Calculated properties

## IrCu4Ag (space group P3m1)
DFT (r2SCAN) results
B$_0$: 175 GPa

## Mn3Si (space group Pm-3n)
PET-OMat-S (machine-learned potential) results
ΔE$_f$: -0.33 eV per atom
measured: Mn3Si (cubic, Fm-3m): formation enthalpy = -110.5 kJ/mol (298 K)

## BiSSbTe$_2$ (space group Imm2, #44)
DFT (r2SCAN) results
ΔE$_f$: 0.01 eV per atom

## Ca$_2$GeO$_4$ (space group P2$_1$/c, #14)
DFT (r2SCAN) results
volume per atom: 13.1 A^3/atom
measured: Ca2GeO4 (Pnma): volume = 14.46 Å³/atom (295 K, diffraction)

## Ba$_2$FeO$_6$Sr (space group I4/m, #87)
hybrid DFT (HSE06) results
calculated band gap E$_g$: 0.00 eV

## zinc-blende CSi, +2% biaxial strain in the (111) plane
AM05 results
volume per atom: 10.7 A^3/atom
measured: unstrained CSi (F-43m): volume = 10.35 Å³/atom (diffraction)

## BiNaO$_6$Ti$_2$ (space group R3, #146), +1.2% biaxial strain in the (0001) plane
DFT-PBEsol results
CBM effective mass: 0.76 m₀

## AlGa$_3$Ta$_4$ (space group Pmm2, #25), +1% uniaxial strain along [001]
HISS+SOC results
calculated band gap E$_g$: 0.00 eV